Simulation summary

As measured, CaS (Fm-3m) has a density of 2.602 g/cm³ (oldhamite, at STP) and a cohesive energy of 228 kcal/mol (298 K). With r2SCAN meta-GGA, we obtain for B1 CaS a calculated density of 2.59 g/cm3 and an atomization energy per atom of 4.98 eV atom⁻¹. Experiment gives BiF3 (Fm-3m) a volume of 12.09 Å³/atom (295 K, diffraction). Calculations on BiF3 (space group Pnma) with r2SCAN meta-GGA yield an average volume per atom of 13.9 Å^3/atom. As measured, LaPt2 (Fd-3m) has a band gap of 0 eV (a metal, no gap). Calculations on C15 LaPt2 (space group Fd-3m) (compare: mixture) with GGA-PBEsol yield a DFT energy gap at the PBEsol level of 0.00 eV. Calculations on Fe7Ni5 (space group P4/mmm) with r2SCAN meta-GGA yield a G of 57 GPa and a Young modulus of 156 GPa. Calculations on Ni4Al (space group I4/m) with r2SCAN meta-GGA yield a bulk modulus K of 201 GPa. When SiO2 (amorphous) is measured, the ionisation energy is 9.4 eV. Calculations on the (01-11) surface plane of α-quartz SiO2 with r²SCAN+rVV10 yield an E_vac − E_VBM of 8.34 eV. With r²SCAN+DMFT at 600 K with a fixed double counting, paramagnetic, we obtain for Fe7Co2 (space group P-3m1) a DMFT spectral gap in the paramagnetic state of 0.0 eV, a maximum DMFT instantaneous local moment √⟨m_z²⟩ of 2.48 μB and a largest screened local moment along one axis from paramagnetic DMFT of 2.08 μB. Calculations on Ba2CeTa2N6 (space group I4/mmm) with r2SCAN meta-GGA yield a bulk modulus K of 134 GPa. With r2SCAN meta-GGA, we obtain for V6W5Ir (space group Immm) a calculated density of 13.75 g/cm3, a decomposition energy (negative if stable) of 29 meV per atom, an atomization energy per atom of 6.47 eV atom⁻¹ and a D(E_F) of 0.45 per eV per atom. Calculations on the (0001) surface plane of SrNi4O8 (space group R-3m) with r²SCAN+U yield a surface energy of 0.82 J m-2. With r2SCAN meta-GGA, we obtain for V10Ge3Si3 (space group Fmm2) an average volume per atom of 13.4 Å^3/atom. Calculations on the (100) surface plane of ScAu8 (space group I4/mmm) with r2SCAN meta-GGA yield a workfunction of 4.93 eV. Calculations on K3PO4 (space group Pnma) with G₀W₀@r²SCAN yield a calculated E_g,dir − E_g (G0W0, no excitonic effects) of 0.00 eV. Experiment gives V2O5 (Pmmn) an electronic permittivity of 4. Calculations on V2O5 (space group C2/m) with r2SCAN meta-GGA yield an electronic dielectric constant of 5.29. Calculations on Zr2Ga (space group I4/mcm) with r2SCAN meta-GGA yield a bulk modulus K of 112 GPa. Calculations on Li2FeSiO4 (space group Pmn21) with the RPA on the spins' coupling (on r²SCAN+U's orbitals) (remark: too small to rank the orders) yield a RPA energy difference ΔE = E(AFM) − E(FM) of -4 meV per magnetic atom. Calculations on ordered BeSn0.5Ge0.5P2 (space group I-4) with r2SCAN meta-GGA yield an average volume per atom of 18.7 Å^3/atom. Calculations on PtCrO4 (space group I41md) with r²SCAN+U yield a G of 98 GPa and a Young modulus of 259 GPa. Calculations on Rb2TeBr6 (space group I4/m) with r2SCAN meta-GGA yield a G of 4 GPa and a Young modulus of 12 GPa. With r²SCAN+U+rVV10, we obtain for CuFeO3 (space group P212121) a G of 69 GPa and a Young modulus of 176 GPa. In the lab, Na2TeO4 (phase not stated) shows a formation enthalpy of -1309 kJ/mol, or -1.938 eV/atom. Calculations on Na2TeO4 (space group Pbcn) with r2SCAN meta-GGA yield a ΔH_f of -1.55 eV atom⁻¹. Calculations on MgAl2S4 (space group R-3m) with r²SCAN+rVV10 yield a bulk modulus K of 43 GPa. With r2SCAN meta-GGA, we obtain for Ti4MoC4N (space group R-3m) a bulk modulus K of 289 GPa. Calculations on the (100) surface plane of Li3Co3Ti6O16 (space group P21) with r2SCAN meta-GGA yield an E_vac − E_VBM of 3.59 eV.